tetragonal YCoGa5 [No. 123]
functional: DFT (PBE)
unit-cell edge length a: 4.229 Å
unit-cell edge length c: 6.834 Å
calculated density: 6.747 g/cm3
average distance from each atom to its closest neighbor: 2.623 Å
measured: a = 4.218, c = 6.805 Å (HoCoGa5 type)

Hg2Zn5S6Te [R3m], -1% biaxial strain in the (0001) plane
functional: DFT (PBEsol)
unit-cell edge length a: 3.908 Å
unit-cell edge length c: 69.17 Å
calculated density: 5.707 g/cm3
average distance from each atom to its closest neighbor: 2.371 Å
d_min(Zn–first shell): 2.280 Å
longest Zn–X distance (X = first-shell neighbor): 2.620 Å

tetragonal Rb2SrV2O7 [No. 139]
functional: PBE+U
unit-cell edge length a: 3.891 Å
unit-cell edge length c: 22.33 Å

trigonal Te2MoO9 [No. 164], at 15 GPa
functional: DFT (PBE)
unit-cell edge length a: 5.268 Å
unit-cell edge length c: 6.451 Å
calculated density: 5.304 g/cm3
average distance from each atom to its closest neighbor: 1.860 Å
d_min(O–first shell): 1.859 Å
longest O–X distance (X = first-shell neighbor): 1.868 Å

tetragonal TiNiCuAl [No. 99]
functional: DFT (PBE)
unit-cell edge length a: 2.865 Å
unit-cell edge length c: 6.529 Å
calculated density: 6.107 g/cm3
average distance from each atom to its closest neighbor: 2.543 Å

monoclinic TiMo2NiGe8 [No. 6]
functional: DFT (PBE)
unit-cell edge length a: 6.590 Å
unit-cell parameter b: 3.501 Å
unit-cell edge length c: 8.495 Å
calculated density: 7.477 g/cm3
average distance from each atom to its closest neighbor: 2.573 Å
cell angle beta (conventional cell): 94.71 degrees

cubic Li2TaNbO6 [No. 225]
functional: DFT (r2SCAN)
unit-cell edge length a: 7.865 Å
calculated density: 5.238 g/cm3
average distance from each atom to its closest neighbor: 2.128 Å
d_min(Li–first shell): 2.781 Å
longest Li–X distance (X = first-shell neighbor): 2.781 Å

monoclinic Ni3PdGe4 [No. 6]
functional: DFT (PBEsol)
unit-cell edge length a: 5.425 Å
unit-cell parameter b: 3.472 Å
unit-cell edge length c: 5.874 Å
calculated density: 8.602 g/cm3
average distance from each atom to its closest neighbor: 2.363 Å
cell angle beta (conventional cell): 90.24 degrees

spinel Sc2MnSe4
functional: DFT (PBEsol)
unit-cell edge length a: 10.96 Å
calculated density: 4.643 g/cm3
average distance from each atom to its closest neighbor: 2.535 Å
d_min(Sc–first shell): 2.684 Å
longest Sc–X distance (X = first-shell neighbor): 2.684 Å
measured: a = 11.11 Å (spinel)

orthorhombic Ti6Co3Al7 [No. 25], at 10 GPa
functional: DFT (PBE)
unit-cell edge length a: 3.710 Å
unit-cell parameter b: 3.897 Å
unit-cell edge length c: 15.22 Å
calculated density: 4.926 g/cm3
average distance from each atom to its closest neighbor: 2.602 Å
d_min(Al–first shell): 2.526 Å

trigonal GaIn2P2As [No. 156]
functional: DFT (LDA)
unit-cell edge length a: 4.067 Å
unit-cell edge length c: 9.969 Å
calculated density: 5.072 g/cm3
average distance from each atom to its closest neighbor: 2.442 Å

Dion–Jacobson layered perovskite RbCa2Nb3O10
functional: DFT (PBE)
unit-cell edge length a: 3.936 Å
unit-cell edge length c: 15.24 Å
calculated density: 4.250 g/cm3
average distance from each atom to its closest neighbor: 2.076 Å
measured: a = 3.859, c = 14.911 Å (Dion-Jacobson)

hexagonal TaVN2 [No. 174], at 3 GPa
functional: DFT (PBE)
unit-cell edge length a: 5.067 Å
unit-cell edge length c: 5.624 Å
calculated density: 10.36 g/cm3
average distance from each atom to its closest neighbor: 2.012 Å
d_min(V–first shell): 1.925 Å
longest V–X distance (X = first-shell neighbor): 2.082 Å

monoclinic MgCdZn2Si2O8 [No. 5]
functional: DFT (r2SCAN)
unit-cell edge length a: 9.651 Å
unit-cell parameter b: 7.012 Å
unit-cell edge length c: 6.587 Å
calculated density: 4.468 g/cm3
average distance from each atom to its closest neighbor: 1.743 Å
cell angle beta (conventional cell): 131.1 degrees

trigonal CdZnS2 [No. 156]
functional: DFT (r2SCAN)
unit-cell edge length a: 3.965 Å
unit-cell edge length c: 19.73 Å
calculated density: 4.486 g/cm3
average distance from each atom to its closest neighbor: 2.398 Å

RbKAu6S4 [Cm]
functional: DFT (PBE)
unit-cell edge length a: 20.27 Å
unit-cell parameter b: 4.452 Å
unit-cell edge length c: 8.510 Å
calculated density: 6.833 g/cm3
average distance from each atom to its closest neighbor: 2.498 Å
cell angle beta (conventional cell): 114.8 degrees

orthorhombic Pb2ZrTiO6 [No. 38], +2.25% biaxial strain in the (001) plane
functional: DFT (PBEsol)
unit-cell edge length a: 4.111 Å
unit-cell parameter b: 8.188 Å
unit-cell edge length c: 8.148 Å
calculated density: 7.864 g/cm3
average distance from each atom to its closest neighbor: 2.053 Å
d_min(Pb–first shell): 2.432 Å

ErFeC4 [I4/mmm]
functional: DFT (PBE)
unit-cell edge length a: 7.200 Å
unit-cell edge length c: 8.421 Å

K2SeBr6 [Fm-3m]
functional: DFT (PBEsol)
unit-cell edge length a: 10.35 Å
calculated density: 3.814 g/cm3
average distance from each atom to its closest neighbor: 2.808 Å
d_min(K–first shell): 3.659 Å
longest K–X distance (X = first-shell neighbor): 3.659 Å
measured: a = 10.38 Å (K2PtCl6 type (J1_1))

9R Li [No. 166], -1% uniaxial strain along [0001]
functional: DFT (PBEsol)
unit-cell edge length a: 3.045 Å
unit-cell edge length c: 22.38 Å
calculated density: 0.577 g/cm3
average distance from each atom to its closest neighbor: 3.044 Å
d_min(Li–first shell): 3.044 Å
longest Li–X distance (X = first-shell neighbor): 3.046 Å
measured: unstrained Li (9-layer polytype, R-3m): a = 3.101, c = 22.765 Å (polycrystal, 20 K, neutron powder diffraction by Berliner et al.); unstrained Li (Im-3m): density 0.53 g/cm³

tetragonal MgY2Ge2 [No. 127]
functional: DFT (PBE)
unit-cell edge length a: 7.280 Å
unit-cell edge length c: 4.246 Å
calculated density: 5.126 g/cm3
average distance from each atom to its closest neighbor: 2.777 Å

HfO2 [P42/nmc]
functional: DFT (PBEsol)
unit-cell edge length a: 3.565 Å
unit-cell edge length c: 5.144 Å
calculated density: 10.69 g/cm3
average distance from each atom to its closest neighbor: 2.067 Å
d_min(Hf–first shell): 2.067 Å
longest Hf–X distance (X = first-shell neighbor): 2.067 Å
measured: HfO2 (tetragonal, P42/nmc): density 10.01 g/cm³ (theoretical density)

Ba2Ti2N3F3 [Cm]
functional: DFT (PBE)
unit-cell edge length a: 5.803 Å
unit-cell parameter b: 5.813 Å
unit-cell edge length c: 8.967 Å
calculated density: 5.154 g/cm3
average distance from each atom to its closest neighbor: 2.112 Å
cell angle beta (conventional cell): 90.43 degrees

orthorhombic TmGdMnB2 [No. 62]
functional: PBE+U
unit-cell edge length a: 6.473 Å
unit-cell parameter b: 5.173 Å
unit-cell edge length c: 10.34 Å